Computed values

## ordered In0.5Ga0.5Se in No. 186
r2SCAN+D4 results
theoretical energy gap: 0.96 eV

## ordered Sn0.25Si0.75O2 in No. 12
HSE06 results
theoretical energy gap: 5.09 eV

## CdI2-type MgI2
LDA results
theoretical energy gap: 3.29 eV

## SbSBr in Pnma
PBE0 results
theoretical energy gap: 3.00 eV
measured: band gap = 2.22 eV

## wurtzite GaN (10-10) in No. 186, d_slab = 8.3 Å
HSE06@PBE results
theoretical energy gap: 2.86 eV
measured: bulk GaN (P63mc): band gap = 3.34 eV

## strontium cadmium silicide (SrCdSi3) in No. 107
r2SCAN+D4 results
theoretical energy gap: 0.00 eV

## lithium niobium bismuth oxide (Li2NbBiO6) in No. 148, (11-20) face, d_slab = 5.2 Å
HSE03 results
theoretical energy gap: 2.41 eV

## barium sulfide (BaS2) in No. 15
HSE06@PBE results
theoretical energy gap: 2.60 eV
measured: BaS2 (C2/c): band gap = 2.7 eV (film, 295 K, optical transmission)